Calculated properties

K2ZnS2 in Ibam, start: r²SCAN; G0W0 from r2SCAN; least direct gap by G0W0 from r2SCAN 4.56 eV; excess of the least direct gap over the band gap by G0W0 from r2SCAN 0.00 eV; vs experimental value: optical gap 3.9 eV (powder, diffuse reflectance)
MnIn4Cr3O14 in R-3; r2SCAN+U; largest atomic moment 2.70 μB; magnetisation 0.45 T; lead of parallel spins over the best other order 7 meV per magnetic atom
9R-NiCsF$_3$; r2SCAN+U fit to orders; magnon bandwidth by the fit to orders 30 meV; Curie-Weiss temperature by the fit to orders -56 K; magnon speed by the fit to orders 3.8 km/s; mean-field Néel temperature by the fit to orders 107 K; vs experimental value: NiCsF3 (2H, P63/mmc): Curie-Weiss temperature 22 K (Curie-Weiss fit, 70-300 K)
CuAgCl$_4$ in P$\bar{1}$; r2SCAN+rVV10; density 3.81 g/cm³; energy above competing phases 4 meV/atom; cohesive energy 2.78 eV/atom
Mg$_2$BN$_2$F in Imm2; r2SCAN meta-GGA; formation energy -1.7 eV per atom
Os$_7$Lu$_4$Ge$_6$ in Im$\bar{3}$m; r2SCAN meta-GGA; theoretical band gap 0.0 eV
Fe5O6 in C2/m; r2SCAN+U; magnetisation 0.20 T
anti-K2NiF4-type Sr$_4$Sb$_2$O; GGA-PBE; theoretical band gap 1.0 eV
LiGe2N3 in Cmc21; r2SCAN meta-GGA; density 4.88 g/cm³; cohesive energy 4.33 eV/atom
Ba$_2$SeI$_2$ in R$\bar{3}$m; r2SCAN+rVV10; exfoliation energy 9.6 meV/Å²
alpha-MnSrO$_3$ in P6$_3$/mmc; derived from a Pourbaix diagram (r2SCAN+U, with tabulated energies of ions and oxides); largest driving force per Mn atom to decompose in water at pH 14 from 0.6 to 1.5 V 0.69 eV
InY in Cmcm; r2SCAN meta-GGA; density 5.97 g/cm³; energy above competing phases -16 meV/atom; cohesive energy 3.88 eV/atom; states at Fermi level 0.62 per eV per atom
TeS$_2$ in C2; r2SCAN+rVV10; theoretical least direct gap 1.67 eV
Tl2ZnBr4 in P21/m; r2SCAN meta-GGA; electronic permittivity by r2SCAN 4.18
Na4SiO4 in Fddd; r2SCAN meta-GGA; magnetic moment 0.0 μB per atom
TiP$_2$Se$_3$S$_3$ in P$\bar{3}$; HSE06 hybrid DFT; theoretical least direct gap 2.09 eV